Computed values

Sm-211 (BaSm₂CuO₅); B3LYP; formation energy: -2.89 eV/atom
zinc-blende CdS in F-43m; optB86b-vdW; formation energy: -0.65 eV/atom [measured: formation enthalpy -147.6 kJ/mol (powder, 298 K, oxide melt drop solution calorimetry)]
fergusonite SmNbO₄; r2SCANh; formation energy: -3.46 eV/atom
C14 TiCr2 in P63/mmc; HSE06+D3; formation energy: 0.54 eV/atom